formula, symmetry, case, theory, result, measured
orthorhombic TiHfCN, #25, -, PBEsol, volume 11 Å³/atom, -
trigonal ScIn2N3, #156, -, MGGAC, electron effective mass 0.17 m_e, -
tetragonal KMgAgTe2, #119, -, PBEsol, volume 30 Å³/atom, -
cubic Nb6BiSb, #200, -, HSE06, density of states within about 0.4 eV of the Fermi level 0.335 states/eV per atom, -
monoclinic Ba2LaNbO6, #12, under uniaxial strain of -1% in the [100] direction, LC-ωPBE, volume 16 Å³/atom, unstrained Ba2LaNbO6 (C2/m): volume = 16.10 Å³/atom (diffraction)
orthorhombic V6MoW3, #38, -, PBEsol, bulk modulus 242 GPa, -
monoclinic Cu3Y2AlO6, #12, -, PBEsol, hole mass (harmonic mean over directions) 2.488 m_e; highest zone-centre vibration of the computed cell 700.3 cm⁻¹, -
stannite-type Cu2HgGeS4, -, -, AM05, theoretical band gap 0.2 eV, "Cu2HgGeS4 (high-temperature orthorhombic, Pmn21): band gap = 1.6 eV"
monoclinic Pb2Si2CGe3, #8, -, PBEsol, volume 23 Å³/atom, -
trigonal Ba2SrAs2, #164, -, HSE06, electron effective mass 0.41 m_e, -
monoclinic Mg4ZnHgO6, #12, -, LDA, formation energy -2.2 eV/atom, -
Sc2InGaN4, P3m1, -0.8% uniaxial strain along [0001], evGW0@r²SCAN, theoretical smallest direct gap 2.558 eV, -
cubic La2AgSn, #225, -, rev-vdW-DF2, formation energy -0.6 eV/atom, -
orthorhombic TaPd2, #71, ε_biax = -2.25% in the (100) plane, SevenNet-l3i5 (machine-learned potential), "energy relative to the unstrained cell 9.402 meV/atom; mean in-plane stress, positive in tension -4.041 GPa", -
tetragonal CaMgBi, #139, -, r²SCAN, lowest optical phonon at the zone centre (negative if imaginary) 54.92 cm⁻¹, -
Cd2OTe, P3m1, at 1 GPa, LDA, theoretical band gap 0.0 eV, -
tetragonal Ba2MgS2Cl2, #139, -, HSE06, volume 28 Å³/atom, -
V5Cu, Cmmm, -, optB88-vdW, formation energy 0.1 eV/atom, -
cubic MgAu3B, #221, -, r²SCAN, formation energy 0.0 eV/atom, -
hexagonal Mg2PdAl, #194, -, PBEsol, lowest optical phonon at the zone centre (negative if imaginary) 86.96 cm⁻¹, -
tetragonal Hg2STe, #115, ε_biax = +3% in the (001) plane, r²SCAN+rVV10, "energy relative to the unstrained cell 5.775 meV/atom; mean in-plane stress, positive in tension 0.995 GPa", -
GeSi3, P-4m2, +1.6% uniaxial strain along [100], r²SCAN-L, volume 21 Å³/atom, -
orthorhombic PbZnS2, #31, 1 GPa, HSE06, theoretical band gap 1.1 eV, -
cubic ZrTiMoCu, #216, -, HSE06, density of states within about 0.2 eV of the Fermi level 0.632 states/eV per atom; mean Fermi velocity 4.041 10⁵ m/s, -